{"formula": "monoclinic PtP2SnSe6", "sg": "C2", "case": "isolated sheet, 2 layers", "xc": "DFT-LDA", "CBM depth below vacuum [eV]": 4.84}
{"formula": "1T-tin diselenide", "case": "isolated sheet, 3 layers", "experiment": "SnSe2 (P-3m1): electron affinity = 5.18 eV (n-type)", "xc": "PBE+D3", "CBM depth below vacuum [eV]": 5.39}
{"formula": "orthorhombic germanium selenide", "case": "isolated sheet, 4 layers", "experiment": "GeSe (Pnma): electron affinity = 4.27 eV (ionisation energy less the band gap)", "xc": "DFT-LDA", "CBM depth below vacuum [eV]": 4.03}
{"formula": "vacancy-ordered double perovskite Rb2TeCl6", "sg": "Fm-3m", "case": "(111) surface, 12.2 Å film", "xc": "r²SCAN", "CBM depth below vacuum [eV]": 3.46}
{"formula": "orthorhombic SnPtSe4", "sg": "Imma", "case": "(110) surface, 5.4 Å film", "xc": "r²SCAN", "CBM depth below vacuum [eV]": 5.27}
{"formula": "Ca3BN3", "sg": "P4/mmm", "case": "(110) surface, 12.6 Å film", "xc": "HSE06@PBE", "CBM depth below vacuum [eV]": 1.78}
{"formula": "tetragonal Si5C2Ge3", "sg": "I-4m2", "case": "(100) surface, 3.6 Å film", "xc": "rev-vdW-DF2", "CBM depth below vacuum [eV]": 4.45}
{"formula": "monoclinic GaAlSe3", "sg": "Cc", "case": "(010) surface, 10.3 Å film", "xc": "GGA-PBEsol", "CBM depth below vacuum [eV]": 4.33}
{"formula": "In2SSe2", "case": "isolated sheet", "xc": "r²SCAN", "remark": "doubtful", "CBM depth below vacuum [eV]": 5.24}
{"formula": "monoclinic GaPN2O", "sg": "Cm", "case": "(010) surface, 8.8 Å film", "xc": "GGA-PBEsol", "CBM depth below vacuum [eV]": 4.36}
{"formula": "rock-salt gallium nitride", "case": "(001) surface, 12.8 Å film", "experiment": "GaN (wurtzite, P63mc): electron affinity = 4.1 eV (298 K)", "xc": "WC", "CBM depth below vacuum [eV]": 4.71}
{"formula": "Hf4S4TeSe3", "case": "isolated sheet", "xc": "GGA-PBE", "remark": "doubtful", "CBM depth below vacuum [eV]": 5.04}
{"formula": "ZnBi", "sg": "Pbca", "case": "(001) surface, 8.3 Å film", "xc": "GGA-PBEsol", "CBM depth below vacuum [eV]": 4.03}
{"formula": "orthorhombic SrCl2 (strontium chloride)", "sg": "Pnnm", "case": "(010) surface, 13.3 Å film", "xc": "GGA-PBEsol", "CBM depth below vacuum [eV]": 2.50}
{"formula": "SnGeO4", "sg": "Cmmm", "case": "(100) surface, 12.9 Å film", "xc": "PBE0@PBE", "CBM depth below vacuum [eV]": 6.66}
{"formula": "zinc-blende gallium phosphide", "sg": "F-43m", "case": "(110) surface, 3.8 Å film", "experiment": "electron affinity = 3.45 eV (single crystal, (110) face, cleaved surface, approximate preliminary value, photoemission)", "xc": "r²SCAN", "CBM depth below vacuum [eV]": 3.70}
{"formula": "orthorhombic NaCoF4", "sg": "Cmmm", "case": "(010) surface, 3.6 Å film", "xc": "GGA-PBEsol", "CBM depth below vacuum [eV]": 6.63}
{"formula": "Ga2AsSb", "case": "(11-20)-oriented film, about 8 Å thick ({110} on the underlying cubic axes), with N for the outermost As", "xc": "PBEsol+D3(BJ)", "CBM depth below vacuum [eV]": 4.25}
{"formula": "orthorhombic Ga2PAs", "sg": "Pmn21", "case": "(100) surface, 7.9 Å film", "xc": "GGA-PBE", "CBM depth below vacuum [eV]": 3.97}
{"formula": "tetragonal CrTaO4 (chromium tantalate)", "sg": "I41md", "case": "(110) surface, 9.3 Å film", "xc": "GGA-PBEsol", "CBM depth below vacuum [eV]": 5.23}
{"formula": "rhombohedral AlBNSb", "sg": "R3m", "case": "(11-20) surface, 6.8 Å film", "xc": "GGA-PBEsol", "CBM depth below vacuum [eV]": 4.06}
{"formula": "Sn2S3Se", "case": "neutral Se vacancy (VSe) in a sheet, 36-atom cell", "xc": "revPBE", "CBM depth below vacuum [eV]": 5.00}
{"formula": "trigonal MgZnO2", "sg": "P3m1", "case": "(11-20) surface, 9.9 Å film", "xc": "HSE06@PBE", "CBM depth below vacuum [eV]": 3.48}
{"formula": "zinc-blende aluminum phosphide", "case": "(110) surface, 7.7 Å film", "xc": "rSCAN", "CBM depth below vacuum [eV]": 4.39}